First-principles data

formula & symmetry & system & theory & remark & result & observed \\
\hline
K2SbNbO6 & P4/mmm & at 5 GPa & PET-MAD-S 1.6+D3(BJ) (machine-learned potential) & - & mean atomic volume 12.2 Å³/atom & - \\
LaCeH6 & R-3m & - & PBE & - & density of states within about 0.2 eV of the Fermi energy 0.875 states/eV per atom; spin polarization near E$_{F}$ 99.13 %; largest atomic spin magnetic moment 0.937 μ_B & - \\
LuCsC$_{2}$O$_{6}$ & C2/c, no. 15 & under an applied pressure of 5 GPa & PBEsol & - & lowest optical phonon frequency at Γ (imaginary shown as negative) 53.08 cm-1; average electronic part of the relative permittivity 3.160; direction-averaged n(0) 1.778 & - \\
CuIrAl & Pmmm & - & PET-OMat-S (machine-learned potential) & without LO-TO splitting & maximum zone-center phonon frequency (no LO-TO splitting) 391 cm-1 & - \\
K4AsI & I4/mmm & - & LDA & without LO-TO splitting & maximum zone-center phonon frequency (no LO-TO splitting) 160 cm-1 & - \\
ordered Cd$_{0.5}$Zn$_{0.5}$S$_{0.75}$Se$_{0.25}$ & R3m, no. 160 & ε = +3% along [0001], all other strain components zero & r2SCAN & - & computed VBM–CBM gap 0.80 eV & - \\
GaAlSb2 & P-4m2 & - & PET-OMAD-S+D3(BJ) (machine-learned potential) & - & G$_{Hill}$ 27.89 GPa; VRH-averaged elastic modulus E 71.52 GPa; elastic modulus C$_{11}$ 98.17 GPa; elastic modulus C$_{12}$ 23.30 GPa; elastic modulus C$_{13}$ 42.70 GPa; elastic modulus C$_{33}$ 78.76 GPa & - \\
SnScSe$_{2}$I & I$\bar{4}$m2, no. 119 & uniaxially strained by +3% along [001] & PBE & - & ΔE vs. the undeformed cell 5.048 meV/atom; uniaxial tensile stress (negative in compression) 1.614 GPa & - \\
NiFeB$_{2}$ & Pmc2$_{1}$, no. 26 & strained +2.25% in shear between [001] and [010] & r2SCAN & - & computed VBM–CBM gap 0.00 eV & - \\
Fe9Co5Ni2 & P4/mmm & - & PBEsol & - & mean atomic volume 11.0 Å³/atom & - \\
NiCoGeSi & P2$_{1}$, no. 4 & - & PBEsol & - & smallest first-neighbour distance of silicon 2.306 Å; maximum first-shell bond length around silicon 2.844 Å & - \\
alpha-Si$_{3}$N$_{4}$ & - & (11$\bar{2}$0) biaxial strain, ε = -1% & HSE06+D4 & - & computed lowest direct bandgap 6.055 eV & unstrained Si3N4 (P31c): optical gap 5.6 eV (powder, diffuse reflectance edge) \\
SiO2 & I41/amd & - & PBEsol & - & lowest optical phonon frequency at Γ (imaginary shown as negative) 339.5 cm-1; average electronic part of the relative permittivity 3.256; direction-averaged n(0) 1.804; double refraction (n$_{e}$ − n$_{o}$) 0.019 & SiO2 (amorphous): electronic permittivity 2.13 (293 K, square of refractive index); SiO2 (quartz, P3121): size of the birefringence 0.00911 (single crystal, at 589 nm); SiO2 (tridymite): refractive index 1.47 (average) \\
SnPbPAs & R3m, no. 160 & - & revPBE+D3(BJ) & - & formation energy per atom 0.15 eV atom⁻¹ & - \\
Gd$_{2}$Tl$_{2}$SbBi$_{3}$ & P6/mmm, no. 191 & - & PBE+U & - & total magnetic moment per atom 0.00 Bohr magnetons per atom & - \\
ordered In$_{0.5}$Ga$_{0.5}$N & Cm, no. 8 & uniaxially strained by -1.5% along [100] & PBE & - & conduction-band effective mass 0.05 m0 & - \\
ZnInCdPd & P4mm, no. 99 & - & MACE-MPA-0 (machine-learned potential) & without LO-TO splitting & maximum zone-center phonon frequency (no LO-TO splitting) 168 cm-1 & - \\
vacancy-ordered double perovskite Cs$_{2}$TeCl$_{6}$ & Fm$\bar{3}$m, no. 225 & under an applied pressure of 3 GPa & LDA & - & computed VBM–CBM gap 2.18 eV & Cs2TeCl6 (Fm-3m) at ambient pressure: optical gap 2.51 eV (powder, optical absorption edge) \\
HfZr2SiO8 & I-4 & +1.5% shear strain between [001] and [100] & PBE & - & mean NN distance 1.893 Å; smallest first-neighbour distance of hafnium 2.020 Å; maximum first-shell bond length around hafnium 2.032 Å & - \\
HfTiN2 & P4/mmm & - & PBE & - & density of states within about 0.2 eV of the Fermi energy 0.415 states/eV per atom; average v$_{F}$ 7.323 10⁵ m/s; G$_{Hill}$ 171.0 GPa; VRH-averaged elastic modulus E 423.3 GPa; elastic modulus C$_{11}$ 493.1 GPa; elastic modulus C$_{12}$ 201.4 GPa & - \\
AlInO$_{3}$ & Pm$\bar{3}$m, no. 221 & - & PBEsol & - & density of states within about 0.2 eV of the Fermi energy 0.285 states/eV per atom & - \\
CuO & P4$_{2}$/mmc, no. 131 & cell parameters taken from AgO & PBEsol & - & computed VBM–CBM gap 0.00 eV & - \\
ordered Zr$_{0.5}$Ti$_{1.5}$VN$_{3}$ & Pmm2, no. 25 & - & GFN1-xTB (tight binding) & - & lowest optical phonon frequency at Γ (imaginary shown as negative) 123.5 cm-1 & - \\
hexagonal La$_{2}$O$_{3}$ & - & (0001) biaxial strain, ε = +1.5% & r2SCAN & - & computed lowest direct bandgap 4.348 eV & La2O3 (C-form, Ia-3): optical gap 5.6 eV (film, onset of strong absorption, UV absorption edge) \\
CuSbSe2 & R3m & - & LDA & - & computed VBM–CBM gap 0.00 eV & CuSbSe2 (orthorhombic, Pnma): optical gap 1.05 eV (single crystal, solvothermally grown) \\
Al$_{5}$GaP$_{6}$ & Pm, no. 6 & cell parameters taken from GaAl$_{5}$As$_{6}$ & LDA & - & computed VBM–CBM gap 1.62 eV & - \\
Ga$_{2}$InP$_{3}$ & P6$_{3}$mc, no. 186 & - & PBE & - & density 4.239 g cm⁻³; mean NN distance 2.416 Å; cell parameter a 3.985 Å; unit cell dimension c 19.77 Å; average P-site bond length (4 nearest neighbors) 2.453 Å & - \\
Li$_{6}$S$_{2}$HBr & C2, no. 5 & - & PBEsol & - & mean atomic volume 17.1 Å³/atom & - \\
Cu$_{3}$Ni & Fm$\bar{3}$m, no. 225 & - & EAM (force field) & without LO-TO splitting & maximum zone-center phonon frequency (no LO-TO splitting) 227 cm-1 & - \\
NaCl-type ScSe & - & - & PBEsol & - & bulk elastic modulus 92 GPa & - \\
SbBAs$_{2}$ & P3m1, no. 156 & - & SCAN & - & density of states within about 0.4 eV of the Fermi energy 0.267 states/eV per atom & - \\
Al$_{3}$Cu$_{2}$Co & Fmm2, no. 42 & - & LAK & - & density of states within about 0.2 eV of the Fermi energy 0.406 states/eV per atom & - \\